formula, symmetry, system, experiment, theory, remark, result
WAs₂ (tungsten diarsenide), "I4/mmm, No. 139", on the lattice of WSi2, -, LDA (VWN), -, D(E) averaged from about 0.2 eV below to about 0.2 eV above EF 0.531 states/eV per atom; Fermi velocity averaged over the Fermi surface 7.412 10⁵ m/s
Ni₄GeSi, "P6̄m2, No. 187", on the lattice of Pt4GeSi, -, DFT-PBEsol, -, D(E) averaged from about 0.2 eV below to about 0.2 eV above EF 0.786 states/eV per atom
Nb2Ta3Ru3, R-3m, -, -, DFT-r2SCAN, -, D(E) averaged from about 0.2 eV below to about 0.2 eV above EF 0.794 states/eV per atom
Ti₂NbN₃, "I4/mmm, No. 139", +1.2% biaxial strain in the (001) plane, -, DFT-PBE, -, D(E) averaged from about 0.2 eV below to about 0.2 eV above EF 0.441 states/eV per atom
Fe3ZnC, Pm-3m, -, -, DFT-r2SCAN, -, D(E) averaged from about 0.2 eV below to about 0.2 eV above EF 0.765 states/eV per atom; spin polarization around the Fermi energy -61.62 %; maximum site-projected spin moment 2.410 μ_B
Cu₂NiSn, "Pmmn, No. 59", -, -, DFT-PBEsol, -, D(E) averaged from about 0.2 eV below to about 0.2 eV above EF 0.404 states/eV per atom
VWN₂, "Pmm2, No. 25", -1.6% uniaxial strain along [001], -, LAK, -, D(E) averaged from about 0.2 eV below to about 0.2 eV above EF 0.479 states/eV per atom; Fermi velocity averaged over the Fermi surface 3.971 10⁵ m/s; E_strain 4.979 meV per atom; uniaxial stress (tension positive) -9.972 GPa
orthorhombic platinum monogermanide, -, -, -, DFT-PBE, -, D(E) averaged from about 0.2 eV below to about 0.2 eV above EF 0.240 states/eV per atom
GaAl₂, "P3̄m1, No. 164", +2.4% biaxial strain in the (0001) plane, -, DFT-r2SCAN, -, D(E) averaged from about 0.2 eV below to about 0.2 eV above EF 0.348 states/eV per atom; Fermi velocity averaged over the Fermi surface 14.52 10⁵ m/s
HfTe₂ (hafnium(IV) telluride), "P3̄m1, No. 164", -, -, PBE+D3(BJ), -, D(E) averaged from about 0.2 eV below to about 0.2 eV above EF 0.295 states/eV per atom; Fermi velocity averaged over the Fermi surface 5.129 10⁵ m/s; shear modulus (VRH average) 25.39 GPa; Young's modulus (Voigt–Reuss–Hill average) 60.32 GPa; c11 77.56 GPa; c12 13.53 GPa
BaMnSb₂, "I4/mmm, No. 139", -, "ordered moment 3.95 μB (for Mn, at 4 K, by neutron diffraction, on a single crystal)", DFT-PBE, not the ground state, D(E) averaged from about 0.2 eV below to about 0.2 eV above EF 0.815 states/eV per atom; spin polarization around the Fermi energy -17.11 %; maximum site-projected spin moment 3.761 μ_B
SbO2, I41/amd, -, -, SCAN, -, D(E) averaged from about 0.2 eV below to about 0.2 eV above EF 0.211 states/eV per atom
ZrTiSiGe, "Pmmm, No. 47", "+3% uniaxial strain along [001], other dimensions held", -, DFT-PBEsol, -, D(E) averaged from about 0.2 eV below to about 0.2 eV above EF 0.547 states/eV per atom; Fermi velocity averaged over the Fermi surface 3.603 10⁵ m/s; E_strain 4.762 meV per atom; uniaxial stress (tension positive) 3.516 GPa
CdCu₃O₄, "P3m1, No. 156", -, -, DFT-PBE, -, D(E) averaged from about 0.2 eV below to about 0.2 eV above EF 0.994 states/eV per atom; spin polarization around the Fermi energy -20.70 %; maximum site-projected spin moment 0.355 μ_B
Ta₃Nb₃Al₄, "Amm2, No. 38", -, -, DFT-r2SCAN, -, D(E) averaged from about 0.2 eV below to about 0.2 eV above EF 0.326 states/eV per atom
Lu, P63/mmc, -, -, DFT-r2SCAN, -, D(E) averaged from about 0.2 eV below to about 0.2 eV above EF 1.676 states/eV per atom; Fermi velocity averaged over the Fermi surface 2.993 10⁵ m/s
Ba2ZrSnSe6, P4/mmm, -, -, DFT-PBEsol, -, D(E) averaged from about 0.2 eV below to about 0.2 eV above EF 0.400 states/eV per atom
Fe (elemental iron), "Fm3̄m, No. 225", -, "Fe (Im-3m): Young's modulus 210 GPa (99% Fe); Fe (α, Im-3m): shear modulus 82 GPa (293 K)", DFT-PBEsol, doubtful, D(E) averaged from about 0.2 eV below to about 0.2 eV above EF 1.631 states/eV per atom; Fermi velocity averaged over the Fermi surface 3.747 10⁵ m/s; shear modulus (VRH average) 189.4 GPa; Young's modulus (Voigt–Reuss–Hill average) 474.6 GPa; c11 471.9 GPa; c12 243.6 GPa
cubic rhenium(VI) oxide, -, -, "shear modulus 125.76 GPa (cubic, 293 K, Hill average from single-crystal elastic constants, resonance), C11 570 GPa (ReO3 type, single crystal, 303 K, free vibration resonance), C12 7 GPa (ReO3 type, single crystal, 303 K, free vibration resonance)", DFT-r2SCAN, -, D(E) averaged from about 0.2 eV below to about 0.2 eV above EF 0.218 states/eV per atom; Fermi velocity averaged over the Fermi surface 8.779 10⁵ m/s; shear modulus (VRH average) 131.8 GPa; Young's modulus (Voigt–Reuss–Hill average) 338.1 GPa; c11 650.5 GPa; c12 63.55 GPa
Pt₂Co₂SiGe₃, "Pm, No. 6", -, -, DFT-PBEsol, doubtful, D(E) averaged from about 0.2 eV below to about 0.2 eV above EF 0.226 states/eV per atom
Sr₂PVO₆, "P4/mmm, No. 123", -, -, DFT-PBEsol, -, D(E) averaged from about 0.2 eV below to about 0.2 eV above EF 0.204 states/eV per atom; spin polarization around the Fermi energy 47.18 %; maximum site-projected spin moment 1.260 μ_B
hcp nickel, -, -, "Ni (fcc, Fm-3m): ordered moment 0.6 μB (for Ni, 0 K, neutron diffraction)", DFT (LDA), -, D(E) averaged from about 0.2 eV below to about 0.2 eV above EF 1.953 states/eV per atom; spin polarization around the Fermi energy -81.96 %; maximum site-projected spin moment 0.592 μ_B
W₃Mo₂, "C2/m, No. 12", -1.6% biaxial strain in the (001) plane, -, LAK, -, D(E) averaged from about 0.2 eV below to about 0.2 eV above EF 0.434 states/eV per atom
SnCd₂Se₃, "I4/mmm, No. 139", -, -, DFT-PBEsol, -, D(E) averaged from about 0.2 eV below to about 0.2 eV above EF 0.212 states/eV per atom